First-principles data

Crystal, Space group, System, Theory, Result, observed
K₂S₃, Cmc2₁, -, HSEsol, atomic volume 26 Å3/atom, volume 27.08 Å³/atom (diffraction)
NiSc₅Si₂, Ima2, -, r2SCAN meta-GGA, net magnetic moment μ 0.1 Bohr magnetons per atom, -
Au₂O₃, Fdd2, -, r2SCAN+rVV10, theoretical min. direct gap 1.61 eV, -
Br₂Cl₇Fe₂Rb₃, Cm, -, r2SCAN+U+rVV10, highest magnetic moment on any atom 3.98 Bohr magnetons; saturation magnetization 0.00 T; E(lowest non-FM order) − E(FM) -10 meV per magnetic atom, -
HfSi, Pm3̄m, -, GGA-PBE, density ρ 9.66 g/cm³; formation energy with respect to competing phases 568 meV per atom; atomization energy per atom 5.73 eV per atom; density of states at the Fermi level 1.28 per eV per atom, "HfSi (FeB type, Pnma): density 10.27 g/cm³"
B₂BeS₄, I4̄2m, -, r2SCAN meta-GGA, net magnetic moment μ 0.0 Bohr magnetons per atom, -
MnSiTa, P6̄2m, "double counting: fixed, kelvin: 600", PBEsol+DMFT at 600 K with a fixed double counting, "minimum of the magnetic-ion character at the VBM and at the CBM (DMFT, 0 if gapless or if the gap is set by a wide band) 0.0 %; DMFT average long-lived local moment per Mn atom 1.2 Bohr magnetons", -
F₃LiV, R3c, -, r2SCAN+U, density ρ 3.51 g/cm³; formation energy with respect to competing phases 23 meV per atom, -
NaNb(BO3)2, R-3c, -, r2SCAN meta-GGA, net magnetic moment μ 0.0 Bohr magnetons per atom, -
AlKS₂, I4̄, -, r2SCAN+rVV10, atomic volume 24 Å3/atom, -
M-type LuO₄Ta, C2/c, -, GGA-PBE, density ρ 9.54 g/cm³; formation energy with respect to competing phases 9 meV per atom; atomization energy per atom 7.34 eV per atom, LuO4Ta (phase not stated): density 9.75 g/cm³
GaO₄P, C2, -, HSE06 hybrid DFT, theoretical min. direct gap 6.70 eV, GaO4P (P3121): band gap 7.1 eV